{"formula": "La2MnIr3Si4", "sg": "P-4m2", "case": "neutral Si vacancy (site 2 of 3), 30-atom cell", "xc": "HSE06", "density of states N(E) averaged over approximately E_F ± 0.4 eV [states/eV per atom]": 0.468, "DOS spin polarization near E_F [%]": 8.11, "total spin moment m_s of the cell [μB]": 11.71, "largest on-site spin moment [μB]": 4.064}
{"formula": "NiAl3", "sg": "Pmmm", "case": "Co substituting for Ni, 1 in 8", "xc": "GGA-PBEsol", "remark": "doubtful", "substitution energy E_sub [eV]": 0.10}
{"formula": "BrF2NaSn", "sg": "P2_1/m", "case": "(001) facet, 7.7 Å thick film", "xc": "GGA-PBEsol", "CBM depth below vacuum [eV]": 2.22}
{"formula": "HgZn2Te3", "sg": "Cc", "xc": "PBEsol+D3(BJ)", "average electron effective mass [m_0]": 0.04}
{"formula": "CaCu2GeS4", "sg": "I-42m", "case": "(100) surface, 5.8 Å film", "xc": "r²SCAN", "CBM depth below vacuum [eV]": 3.56}
{"formula": "Mg2N4SiSn", "sg": "P222_1", "case": "neutral nitrogen vacancy (V_N) (next to 1 Si), 32-atom supercell, elemental reference states", "xc": "SevenNet-0 (machine-learned potential)", "defect formation energy [eV]": 2.64}
{"formula": "CuIn3La", "sg": "I4mm", "case": "(100) facet, 9.0 Å thick film", "xc": "WC", "electron work function [eV]": 3.74}
{"formula": "GaInPt4Y2", "sg": "P-3m1", "xc": "SevenNet-l3i5 (machine-learned potential)", "elastic stiffness coefficient c44 [GPa]": 38.79, "Poisson's ratio (Voigt–Reuss–Hill average)": 0.387}
{"formula": "BiNa3Sb2Sr3", "case": "(10-10) thin film, ca. 14 Å thick, in the ordered crystal's own setting, outermost Sr sites occupied by Ca", "xc": "r²SCAN", "CBM depth below vacuum [eV]": 2.37}
{"formula": "CaSc2Zn9", "sg": "C2/m", "case": "Al substituting for Zn (site 2 of 3), 1 in 27", "xc": "GGA-PBEsol", "density of states N(E) averaged over approximately E_F ± 0.4 eV [states/eV per atom]": 0.580}
{"formula": "SiN2", "sg": "Pa-3", "case": "Ni substituting for N, 1 in 32", "xc": "DD-RSH-CAM", "remark": "doubtful", "theoretical width of the largest electronic gap close to E_F [eV]": 3.835}
{"formula": "Ge2NbSi4W2", "sg": "Fmm2", "case": "niobium-site hafnium (Hf_Nb), 1/4 substitution", "xc": "r2SCAN+rVV10", "density of states N(E) averaged over approximately E_F ± 0.4 eV [states/eV per atom]": 0.209}
{"formula": "LaNSeSr", "sg": "Pca2_1", "xc": "PET-OMat-S (machine-learned potential)", "shear modulus (VRH average) [GPa]": 21.77, "E_Hill [GPa]": 55.03, "maximum zone-centre vibrational frequency of the computational cell [cm^-1]": 505.9, "Poisson's ratio (Voigt–Reuss–Hill average)": 0.264, "longitudinal sound velocity v_l (polycrystalline) [km s⁻¹]": 3.741, "v_t (polycrystal) [km s⁻¹]": 2.119}
{"formula": "α-nickel molybdate", "sg": "C2/m", "xc": "r2SCAN+rVV10", "remark": "doubtful: it includes the strain energy of another functional's geometry", "E_f [eV/atom]": -1.86, "expt.": "formation enthalpy -251.3 kcal/mol (298 K)"}
{"formula": "UBi", "sg": "Fm-3m", "xc": "r²SCAN", "density of states N(E) averaged over approximately E_F ± 0.4 eV [states/eV per atom]": 0.963, "DOS spin polarization near E_F [%]": 88.70, "largest on-site spin moment [μB]": 2.783, "expt.": "ordered moment 3 μB (for U)"}
{"formula": "Ca4Cd3Ag", "sg": "Im-3m", "xc": "LDA", "density of states N(E) averaged over approximately E_F ± 0.4 eV [states/eV per atom]": 0.718}